DFT results

NaCl-type ITl by r2SCAN+rVV10 → atomic volume 42 Å³ per atom [observed: ITl (Pm-3m): volume = 36.99 Å³/atom (diffraction)]
Sc2Ni [Fd-3m] by DFT (r2SCAN) → computed band gap 0.0 eV [observed: band gap = 0 eV (fcc, a metal, no gap)]